First-principles data

rhombohedral Si7C3 (R3m); GFN1-xTB (tight binding) (remark: doubtful: it relaxed to a cell whose proportions differ from the given one's by over 8%); atomic volume 15.1 Å³ per atom
wurtzite CdS (P63mc); SevenNet-0 (machine-learned potential); atomic volume 26.3 Å³ per atom; vs measured: volume 25.12 Å³/atom (diffraction)
tetragonal Ga4N2PAs (I-42m), +1% biaxial strain in the (110) plane; r2SCAN; atomic volume 16.2 Å³ per atom
tetragonal B2NAs (P-4m2); LDA; atomic volume 9.3 Å³ per atom
trigonal CdSnAs2 (P3m1), at 2 GPa; CHGNet 0.3.0 (machine-learned potential); atomic volume 28.5 Å³ per atom
NaSrNbBiO6 (F-43m); MACE-MPA-0 (machine-learned potential); atomic volume 15.0 Å³ per atom
trigonal BaGa2H2 (P-3m1), -1.5% uniaxial strain along [0001]; vdW-DF-cx; atomic volume 16.9 Å³ per atom; vs measured: unstrained BaGa2H2 (P-3m1): volume 17.40 Å³/atom (diffraction)
TaCo6Ge6 (P6/mmm), +1% uniaxial strain along [1-100]; MACE-MPA-0 (machine-learned potential); atomic volume 13.1 Å³ per atom
cubic B4PN3 (P-43m); revPBE+D3(BJ); atomic volume 7.1 Å³ per atom
trigonal MnCdPI (P3m1); PBE; atomic volume 23.7 Å³ per atom
TiTaC (P3m1); r2SCAN; atomic volume 13.4 Å³ per atom
cubic GaN, +1% uniaxial strain along [111]; PBEsol; atomic volume 11.4 Å³ per atom; vs measured: unstrained GaN (P63mc): volume 11.52 Å³/atom (diffraction)
bcc Mo; LDA; atomic volume 15.1 Å³ per atom; vs measured: volume 15.57 Å³/atom (diffraction)
orthorhombic MnFeCoNi (Pmm2), -0.8% biaxial strain in the (001) plane; PET-OMat-S (machine-learned potential); atomic volume 10.6 Å³ per atom
rhombohedral FeCSe3 (R-3c); PBEsol; atomic volume 16.0 Å³ per atom
WMoZn12 (R-3m), -1.5% biaxial strain in the (0001) plane; MACE-MPA-0 (machine-learned potential); atomic volume 15.9 Å³ per atom
tetragonal K2SrH2Br2 (P4/mmm), at 8 GPa; r2SCAN+D3(BJ); atomic volume 23.5 Å³ per atom
epsilon-Ti2N, -1.6% biaxial strain in the (001) plane; MACE-MPA-0 (machine-learned potential); atomic volume 12.0 Å³ per atom; vs measured: unstrained Ti2N (P42/mnm): volume 12.37 Å³/atom (diffraction)
rhombohedral SnBiSbSe4 (R3m); rev-vdW-DF2; atomic volume 26.9 Å³ per atom
monoclinic Ta2NbWO8 (P2/m); PBE; atomic volume 11.8 Å³ per atom
HfZrN2 (P-6m2), +1.5% biaxial strain in the (0001) plane; PET-MAD-S 1.6 (machine-learned potential); atomic volume 12.1 Å³ per atom
tetragonal Mn2CoPd (P4/mmm); LDA; atomic volume 12.3 Å³ per atom
cubic Ir3MnN (Pm-3m); PET-OMat-S (machine-learned potential) (remark: not the ground state); atomic volume 13.6 Å³ per atom
hexagonal ordered Sn0.25Ge0.75 (P-6m2); GFN1-xTB (tight binding); atomic volume 26.4 Å³ per atom
orthorhombic BiNiO3 (Pnma), +2% biaxial strain in the (001) plane; LDA; atomic volume 10.9 Å³ per atom
GeBi2I2 (R-3m), +2.4% biaxial strain in the (0001) plane; r2SCAN+rVV10; atomic volume 35.1 Å³ per atom
tetragonal Sc2TaBiO8 (I-4); PBEsol; atomic volume 11.2 Å³ per atom
tetragonal SrPbTi2O6 (P4/mmm); PET-MAD-S 1.6 (machine-learned potential); atomic volume 12.0 Å³ per atom
Sr2ZnP2 (Ibam); PBE+D3; atomic volume 24.6 Å³ per atom
tetragonal GeSc2Te4 (I-4m2), at 4 GPa; LDA; atomic volume 25.6 Å³ per atom
orthorhombic SnSi2O6 (C222), +1% uniaxial strain along [010]; PET-OMat-S (machine-learned potential); atomic volume 16.6 Å³ per atom
rhombohedral Bi2RuFeO6 (R3); PBE; atomic volume 12.8 Å³ per atom